{"formula": "Na2HgO2", "sg": "I4/mmm", "xc": "PBEsol", "remark": "doubtful", "hole mass (harmonic mean over directions) [m_e]": 1.844}
{"formula": "GaNi", "sg": "Pm-3m, no. 221", "case": "on the lattice of RuGa", "xc": "r2SCAN", "elastic constant C44 [GPa]": 46.57, "largest spin moment on one atom [μB]": 0.000, "Drude plasma energy (mean over directions) [eV]": 6.772, "resistivity times mean free path, ρλ (mean over directions) [10⁻¹⁶ Ω m²]": 7.627, "Poisson's ratio (Hill average)": 0.364, "longitudinal speed of sound in a polycrystal [km/s]": 4.032}
{"formula": "MgO2Zn", "sg": "R3m, no. 160", "case": "+1.5% biaxial strain in the (0001) plane", "measured": "MgO2Zn (alloy, P63mc): band gap 4.5 eV (film)", "xc": "PBE+D3", "calculated band gap [eV]": 1.6}
{"formula": "Si2N2O (disilicon dinitride oxide)", "sg": "Cmc21, no. 36", "case": "at 3 GPa", "xc": "PBEsol", "remark": "without LO-TO splitting", "highest zone-center phonon [cm⁻¹]": 1067}
{"formula": "CdTe2Zn", "sg": "P-4m2, no. 115", "xc": "PBEsol", "volume [Å³ per atom]": 31}
{"formula": "CrB-type calcium monosilicide", "case": "+1.6% biaxial strain in the (001) plane", "xc": "optB86b-vdW", "density of states within about 0.2 eV of the Fermi level [states/eV per atom]": 0.457, "mean Fermi velocity [10⁵ m/s]": 3.685, "energy relative to the unstrained cell [meV/atom]": 4.269, "mean in-plane stress, positive in tension [GPa]": 1.821}
{"formula": "SrGaGeH", "sg": "P3m1", "xc": "PET-OMAD-S (machine-learned potential)", "shear modulus (Hill average) [GPa]": 33.07, "Young's modulus (Hill average) [GPa]": 80.97, "elastic constant C11 [GPa]": 120.3, "elastic constant C12 [GPa]": 35.76, "elastic constant C13 [GPa]": 25.28, "elastic constant C33 [GPa]": 58.22}
{"formula": "HfN4Ti3", "sg": "P4/mmm, no. 123", "xc": "PBE+SOC", "calculated band gap [eV]": 0.0}
{"formula": "B1 lanthanum monosulphide", "case": "+2% biaxial strain in the (001) plane", "xc": "r2SCAN", "density of states within about 0.2 eV of the Fermi level [states/eV per atom]": 0.588, "mean Fermi velocity [10⁵ m/s]": 6.829, "Drude plasma energy (mean over directions) [eV]": 5.638, "Drude plasma energy (in the basal plane) [eV]": 5.545, "Drude plasma energy (along c) [eV]": 5.818, "resistivity times mean free path, ρλ (mean over directions) [10⁻¹⁶ Ω m²]": 11.69}
{"formula": "CN2Ti2V", "sg": "I4/mmm, no. 139", "xc": "r2SCAN", "formation energy [eV per atom]": -1.5}
{"formula": "Ti2AlC MAX phase", "sg": "P63/mmc", "case": "-2% biaxial strain in the (0001) plane", "measured": "unstrained Ti2AlC (P63/mmc): resistivity 22.6 μΩ cm (298 K, electrical conductivity)", "xc": "PBEsol", "phonon-limited resistivity at 300 K [μΩ cm]": 11}
{"formula": "fluorite-type lanthanum dihydride", "sg": "Fm-3m, no. 225", "case": "-0.5% biaxial strain in the (001) plane", "measured": "LaH2 (Fm-3m): plasma energy 3.88 eV (film, ellipsometry)", "xc": "r2SCAN", "density of states within about 0.2 eV of the Fermi level [states/eV per atom]": 0.303, "mean Fermi velocity [10⁵ m/s]": 5.347, "Drude plasma energy (mean over directions) [eV]": 3.984, "Drude plasma energy (in the basal plane) [eV]": 4.000, "Drude plasma energy (along c) [eV]": 3.950, "resistivity times mean free path, ρλ (mean over directions) [10⁻¹⁶ Ω m²]": 17.27}